Simulation summary

Crystal; Space group; System; Functional; Remark; Result; expt.
YInO3; P63/mmc; -; mBJ; -; theoretical band gap 3.9 eV; YInO3 (P63cm): band gap 3.8 eV (powder, diffuse reflectance edge)
Fe2Pt2NiAuCu2; No. 115; (2,2) superlattice; r²SCAN; -; "density of states within about 0.4 eV of the Fermi level 0.442 states/eV per atom; spin polarisation near the Fermi level -46.66 %; largest spin moment on one atom 3.374 μB"; -
MnCu5; No. 38; -; GGA-PBEsol; not the ground state; "density of states within about 0.4 eV of the Fermi level 0.474 states/eV per atom; spin polarisation near the Fermi level -26.21 %; largest spin moment on one atom 3.317 μB"; -
VRu2Zn; Fm-3m; -; GGA-PBEsol; -; "reflectance at 589 nm 67.31 %; refractive index at 193 nm 0.873"; -